Compound	Space group	Case	Method	Remark	Result	lab value
platinum(IV) sulfide (PtS₂)	Pbca	ultrathin sheet, 4 monolayers	sX-LDA	-	theoretical band-gap energy 1.93 eV	PtS2 (1T layered, P-3m1): band gap = 1.03 eV (few layers, film, 3.8 nm, 77 K, STS)
GaAl6P3As4	P-1	neutral P-on-As antisite (next to 5 Al and 1 Ga), 28-atom cell, from the pure elements	DFT-HSE06	doubtful: it includes the strain energy of another functional's geometry	energy of formation -0.15 eV	-
GaRuZrSc(110) surface	P4mm	film 4.6 angstroms in thickness	PET-OMAD-S (machine-learned potential)	-	γ_surf 1.56 J/m^2	-
Ti2O3	Immm	Zr substituting for Ti, 7.14% Zr	DFT-HSE06	doubtful: the cell isn't fully relaxed	electronic DOS in a window of about ±0.4 eV centered on the Fermi energy 0.085 states/eV per atom	-
Ag₂SrS₂(0001) surface	P-3m1	film 13.8 angstroms in thickness	HLE17	-	electron affinity 3.87 eV	-
RhMoNb₁₄	P4/mmm	tungsten at the niobium position (W(Nb)) (site 1 of 5), site fraction 1/28	BEEF-vdW	-	electronic DOS in a window of about ±0.4 eV centered on the Fermi energy 1.044 states/eV per atom	-
Ta6V7	R-3m	(10-11) surface, 12.8 Å film	HSEsol	-	theoretical band-gap energy 0.00 eV	-
TcCs₂Br₆(110) surface	Fm-3m	film 3.7 angstroms in thickness	DFT-r2SCAN	-	electronic DOS in a window of about ±0.2 eV centered on the Fermi energy 1.807 states/eV per atom	-
HgMnF6	C2/m	-	DFT (LDA)	-	net magnetization 0.38 μB per atom	-
Sc4Bi4TeSe3	I4mm	-	r2SCAN+SOC	-	electronic DOS in a window of about ±0.4 eV centered on the Fermi energy 0.299 states/eV per atom	-
CoLaBC(100) surface	P4/nmm	film 9.3 angstroms in thickness	DFT-HSE06	doubtful: the cells may be in different spin or electronic states, so their differences needn't come from the stated change	electronic DOS in a window of about ±0.2 eV centered on the Fermi energy 0.120 states/eV per atom; degree of spin polarisation around EF 45.42 %; maximum site-projected spin moment 1.749 Bohr magnetons	-
La3PdSn3Ge2	P31m	-	DFT-r2SCAN	-	cell length a 7.734 angstrom; c-axis lattice parameter 4.443 angstrom	-